Computed values

CrHfN2 (P4/mmm)
functional: GGA-PBE
mass per unit volume: 10.11 g cm⁻³
lattice parameter along the a axis: 3.118 Å
length of lattice vector c: 4.370 Å
average distance from the Hf site to its 6 nearest neighbors: 2.198 Å

24R-SiC (R3m), at 8 GPa
functional: GFN1-xTB (tight binding)
directionally averaged hole effective mass (harmonic mean): 0.897 m_e
experiment: SiC (6H, P63mc) at ambient pressure: hole mass 1 m_e (single overall value)

Ga2ScYO6 (P-3m1, trigonal)
functional: GGA-PBEsol
effective mass of electrons: 0.36 m_e

β-SnS (Cmcm), +0.8% uniaxial strain along [001]
functional: rev-vdW-DF2
minimum optical phonon frequency ω_min at the Γ point (imaginary modes negative): -78.71 cm-1

PbCdAu3 (P3m1, trigonal)
functional: GGA-PBEsol
lattice parameter along the a axis: 4.604 Å
length of lattice vector c: 5.857 Å
mass per unit volume: 14.06 g cm⁻³
mean nearest-neighbour (NN) spacing: 2.817 Å
minimum first-shell coordination distance d_min of Pb: 2.854 Å
longest Pb–X distance (X = first-shell neighbor): 3.440 Å

B1 indium nitride, uniaxial strain ∥ [001]: -0.8%
functional: GGA-PBEsol
mean atomic volume: 13 Å3/atom
experiment: unstrained InN (P63mc): volume 15.39 Å³/atom (diffraction)

ordered Hf0.5Ti0.5O2 (I41/amd, tetragonal), at the lattice parameters of HfSiO4
functional: GGA-PBE
mean nearest-neighbour (NN) spacing: 1.797 Å
average distance from the Ti site to its 4 nearest neighbors: 1.749 Å

lanthanum yttrium oxide (P3m1, trigonal)
functional: r²SCAN
bulk modulus B0: 133 GPa

Sn2Cd3Pt3 (Pm, monoclinic), +3% strain along [001], no Poisson relaxation
functional: GGA-PBE
density of electronic states g(E) within roughly 0.2 eV on either side of the Fermi level: 0.371 states/eV per atom
E_strained − E_unstrained: 4.752 meV per atom
uniaxial stress (tension positive): 2.273 GPa

SnSeTe (P3m1), +2% biaxial strain in the (0001) plane
functional: PBE+D3(BJ)
density of electronic states g(E) within roughly 0.2 eV on either side of the Fermi level: 0.522 states/eV per atom
mean Fermi speed: 7.528 10⁵ m/s
E_strained − E_unstrained: 3.689 meV per atom
mean in-plane normal stress in the tension-positive convention: 1.107 GPa

Sn3GeSi2N8 (Pm), +1.5% biaxial strain in the (100) plane
functional: revPBE+D3(BJ)
remark: doubtful
directionally averaged hole effective mass (harmonic mean): 1.617 m_e

ordered W0.5Mo0.5Te2 (P21/m, monoclinic), (001) biaxial strain, ε = +1.2%
functional: rVV10
remark: doubtful
E_strained − E_unstrained: 2.886 meV per atom

ZrPbSr2O6 (Fm-3m, cubic), at 2.5 GPa
functional: GGA-PBEsol
calculated band-gap energy: 2.9 eV

FeB-type titanium monosilicide (Pnma, orthorhombic), (100) biaxial strain, ε = +1%
functional: GGA-PBEsol
calculated band-gap energy: 0.0 eV
experiment: unstrained TiSi (Pnma): band gap 0 eV (metallic, no gap)

Mo2Cr2CN3 (P3m1)
functional: PET-OMat-S (machine-learned potential)
minimum optical phonon frequency ω_min at the Γ point (imaginary modes negative): 124.9 cm-1

Cs2GeCl3I3 (R3m, rhombohedral), uniaxial strain ∥ [0001]: +0.75%
functional: GGA-PBE
mean atomic volume: 41 Å3/atom